Calculated properties

MS-PBEl predicts that Zr3Rh2Pt (space group P4/mmm, #123) (remark: doubtful) has a density of states within about 0.2 eV of the Fermi energy of 1.001 states/eV per atom.
MS1 predicts that polar orthorhombic ZrO2 (biaxially strained by -3% in the (010) plane) has a m_e* of 1.63 m_0.
SevenNet-0 (machine-learned potential) gives RuCo7 (space group Pmmm, #47) (remark: without LO-TO splitting) an ω_max(Γ) of 277 1/cm.
When BeSe (zincblende, F-43m) at ambient pressure is measured, the smallest direct gap is 5.5 eV (direct gap at zone centre). DFT-HSE06 gives NiAs-type BeSe (under an applied pressure of 4 GPa) a calculated direct gap E_g,dir of 3.363 eV and a hole effective mass (harmonic mean over directions) of 0.376 m_0.
DFT-PBEsol gives FePd7 (space group Fm-3m) (+2.25% biaxial strain in the (110) plane, other dimensions held) a calculated E_g of 0.00 eV.
OFR2 predicts that Ni3Au4 (space group I4/mmm, #139) (remark: doubtful: it includes the strain energy of another functional's geometry) has a formation energy from the elements of 0.07 eV per atom.
DFT-r2SCAN gives W3MoO12 (space group I4mm) (+2.4% uniaxial strain along [100]) a lattice constant c of 7.875 Å, a density of 6.118 g/cm^3, a longest center-to-vertex distance in the Mo coordination polyhedron of 1.940 Å and an average lateral strain of -0.474 %.
r2SCAN+D3(BJ) predicts that CH3GeNO (space group Pnma, #62) (under an applied pressure of 4 GPa) has a calculated E_g of 5.41 eV.
rev-vdW-DF2 gives VNbO4 (space group P-4m2, #115) a density of states within about 0.2 eV of the Fermi energy of 0.275 states/eV per atom, a spin polarization near the Fermi level of 80.65 % and a maximum local spin moment of 1.729 μ_B.
PET-OMAD-S (machine-learned potential) predicts that KCdBiBr6 (space group P312, #149) has a cell volume per atom of 35.6 Å³/atom.
DFT-PBEsol predicts that Fe5BPb2 (space group I4/mcm, #140) (remark: doubtful: it relaxed to a cell whose proportions differ from the given one's by over 8%) has a formation energy from the elements of 0.33 eV per atom.
DFT (LDA) predicts that WSI4 (space group P-1, #2) has a m_e* of 1.69 m_0.
PET-OMAD-S+D3(BJ) (machine-learned potential) predicts that AgHf2N3 (space group P-3m1, #164) (remark: doubtful: the cell is unstable against strain in DFT) has a C11 of 348.9 GPa, a C12 of 157.6 GPa, a C13 of 110.2 GPa, a C33 of 227.8 GPa and a C44 of -63.05 GPa.
DFT-r2SCAN gives BaAlBr6 (space group Fm-3m, #225) (under an applied pressure of 3 GPa) a cell volume per atom of 40.2 Å³/atom.
When Fe0.6Ni0.4 (alloy, Fm-3m) is measured, the saturation moment per atom is 1.8 μB (experimental value quoted from Swartzendruber et al.). rSCAN gives Fe3Ni2 (space group P-3m1) a magnetic moment of 2.10 μ_B/atom.
vdW-DF-cx gives Li3YAs2 (space group P-3m1, #164) (constrained to the Li3AcAs2 lattice) a calculated direct gap E_g,dir of 1.243 eV.
DFT-r2SCAN gives ordered KSnAs0.5Sb0.25P0.25 (space group Cm, #8) (constrained to the K4Pb4As2SbP lattice) a m_e* of 0.45 m_0.
DFT (LDA) predicts that ScRhPtSn (space group I-4m2, #119) (remark: doubtful: it includes the strain energy of another functional's geometry) has a formation energy from the elements of -0.89 eV per atom.
DFT-r2SCAN predicts that AuTaBr6 (space group R-3) (remark: doubtful) has a hole effective mass (harmonic mean over directions) of 0.670 m_0.
DFT-PBEsol predicts that LiTiPb2O6 (space group R3, #146) has a frequency of the lowest Γ-point optical mode (negative values denote imaginary frequencies) of 105.4 1/cm.
DFT-HSE06 gives LiSc2BiO6 (space group R3) a lattice parameter along the a axis of 5.355 Å, a lattice constant c of 14.37 Å, a density of 5.609 g/cm^3, an avg. NN distance r_NN of 2.060 Å, a shortest Li–neighbor distance in the first coordination shell of 2.092 Å and a longest center-to-vertex distance in the Li coordination polyhedron of 2.092 Å.
DFT-HSE06 predicts that Zn4NiCuGa2 (space group P4/mmm, #123) (remark: doubtful) has a density of states within about 0.2 eV of the Fermi energy of 0.220 states/eV per atom.
DFT-PBEsol gives ordered Hg0.25Zn0.75S0.75Te0.25 (space group R3m, #160) (biaxially strained by +1.6% in the (0001) plane) a cell volume per atom of 23.1 Å³/atom.
PET-OMat-S (machine-learned potential) gives Cu4NiAl5 (space group P4/mmm, #123) a Voigt–Reuss–Hill shear modulus of 27.66 GPa, an E_VRH of 77.17 GPa, a C11 of 144.4 GPa, a C12 of 121.9 GPa, a C13 of 121.2 GPa and a C33 of 119.0 GPa.